| crystal | symmetry | method | volume [Å³/atom] | measured |
|---|---|---|---|---|
| zinc-blende CdTe | F-43m | PBE+D3(BJ) | 35 | volume 34.01 Å³/atom (diffraction) |
| Cd5S4Se | R3m | PET-OMAD-S+D3(BJ) (machine-learned potential) | 25 | - |
| AlInN2 | P-4m2 | PBEsol | 13 | - |
| InAlGaAs3 | C2221 | PBEsol | 24 | - |
| BaSrCuWO6 | I-4 | SevenNet-0 (machine-learned potential) | 14 | - |
| SnMoS4 | Pmmn | LDA | 19 | - |
| LaNi2Si2 | Fmmm | PBE | 17 | - |
| TiCrSi2 | Imm2 | MACE-MPA-0 (machine-learned potential) | 13 | - |
| ReMoP2As2 | P1 | PBEsol | 15 | - |
| AlIn3Ga2N6 | P1 | MACE-MPA-0+D3(BJ) (machine-learned potential) | 13 | - |
| Li2NbBiO6 | R-3 | PBEsol | 11 | - |
| WVO4 | Cmmm | PBE | 11 | - |
| MnBi2Se2Te2 | R-3m | SevenNet-l3i5+D3(BJ) (machine-learned potential) | 28 | - |
| cubic Sr2NiWO6 | Fm-3m | r2SCAN | 12 | Sr2NiWO6 (I4/m): volume 12.22 Å³/atom (diffraction) |
| ScInO3 | C2/m | PBE | 13 | - |
| InN | F-43m | BLYP | 17 | InN (P63mc): volume 15.39 Å³/atom (diffraction) |
| SnGeSb4Te8 | Cm | PET-OMat-S+D3(BJ) (machine-learned potential) | 31 | - |
| C | Fd-3m | PBEsol | 6 | volume 5.67 Å³/atom (323 K, diffraction) |
| Hg4ZnTe5 | R3m | PET-OMat-S+D3(BJ) (machine-learned potential) | 34 | - |
| ThCr2Si2-type LaPd2As2 | - | PBE | 20 | - |
| Hg2SeTe | P3m1 | LDA | 31 | - |
| orthorhombic GeS | Pnma | LDA | 19 | volume 20.48 Å³/atom (diffraction) |
| Zr3CN2 | I4/mmm | PBEsol | 12 | - |
| Au | Im-3m | EAM (force field) | 17 | Au (Fm-3m): volume 16.96 Å³/atom (diffraction) |